{"compound": "C2 N1 Zr3", "space_group": "I4/mmm, tetragonal", "method": "HSE06", "average volume per atom [Å^3/atom]": 12.6}
{"compound": "Ge2 Sn1", "space_group": "P-3m1, trigonal", "system": "+0.5% (0001) biaxial strain", "method": "PBEsol", "average volume per atom [Å^3/atom]": 26.9}
{"compound": "Sn3Si2Ge", "space_group": "Cm", "method": "PBEsol", "average volume per atom [Å^3/atom]": 27.3}
{"compound": "In3Al2P5", "space_group": "Imm2", "method": "GFN1-xTB (tight binding)", "average volume per atom [Å^3/atom]": 24.2}
{"compound": "chalcopyrite CuBS2", "method": "LDA", "average volume per atom [Å^3/atom]": 13.5}
{"compound": "SnGe5", "space_group": "Imm2", "method": "rSCAN", "average volume per atom [Å^3/atom]": 24.9}
{"compound": "BaIr2BP", "space_group": "I4mm", "method": "HSE06", "average volume per atom [Å^3/atom]": 18.5}
{"compound": "molybdenum phosphide", "space_group": "P-6m2, hexagonal", "method": "r2SCAN", "average volume per atom [Å^3/atom]": 14.4, "measured": "volume = 14.35 Å³/atom (diffraction)"}
{"compound": "Rb2MgO2", "space_group": "Ibam", "method": "HSE06", "average volume per atom [Å^3/atom]": 19.2}
{"compound": "C5 Nb2 Si2 Ta1", "space_group": "P3m1, trigonal", "method": "r2SCAN", "average volume per atom [Å^3/atom]": 12.7}
{"compound": "TiSe2", "space_group": "P21/c", "method": "CHGNet 0.3.0 (machine-learned potential)", "average volume per atom [Å^3/atom]": 20.7, "measured": "TiSe2 (P-3m1): volume = 21.80 Å³/atom (diffraction)"}
{"compound": "tin dioxide", "space_group": "Ibam, orthorhombic", "method": "rigid-ion Morse (force field)", "average volume per atom [Å^3/atom]": 17.4, "measured": "SnO2 (P42/mnm): volume = 11.91 Å³/atom (diffraction)"}
{"compound": "Tl2CdSnTe4", "space_group": "I-42m", "method": "r2SCAN", "average volume per atom [Å^3/atom]": 42.5}
{"compound": "Au1 In2 Ni2", "space_group": "P3m1, trigonal", "method": "LDA", "average volume per atom [Å^3/atom]": 16.2}
{"compound": "As1 Au1 Te4", "space_group": "C2/m, monoclinic", "system": "-0.75% [100] uniaxial strain", "method": "WC", "average volume per atom [Å^3/atom]": 26.8}
{"compound": "B2 C1 Ta2 W1", "space_group": "Amm2, orthorhombic", "method": "r2SCAN", "average volume per atom [Å^3/atom]": 11.9}
{"compound": "ZnAl4As4S", "space_group": "R3m", "system": "+0.8% biaxial strain in the (0001) plane", "method": "AM05", "average volume per atom [Å^3/atom]": 22.6}
{"compound": "Hg4 Pb1 S5", "space_group": "Imm2, orthorhombic", "method": "HSE06", "average volume per atom [Å^3/atom]": 27.7}
{"compound": "Li2ScAlO4", "space_group": "I-42m", "method": "r2SCAN", "average volume per atom [Å^3/atom]": 10.8}
{"compound": "Ag2 Ga1 Sn1 Sr1", "space_group": "Imm2, orthorhombic", "method": "PET-OMAD-S (machine-learned potential)", "average volume per atom [Å^3/atom]": 22.7}
{"compound": "LiSeAsS", "space_group": "Pm", "method": "r2SCAN", "average volume per atom [Å^3/atom]": 20.9}
{"compound": "Cu1 Sb2", "space_group": "Pnnm, orthorhombic", "method": "PET-OMAD-S (machine-learned potential)", "average volume per atom [Å^3/atom]": 22.4}
{"compound": "C3 Ca2 Sc1", "space_group": "Immm, orthorhombic", "method": "MACE-MPA-0 (machine-learned potential)", "average volume per atom [Å^3/atom]": 16.7}
{"compound": "Al3 Ni2", "space_group": "Immm, orthorhombic", "system": "-1% (100) biaxial strain", "method": "r2SCAN", "average volume per atom [Å^3/atom]": 12.9}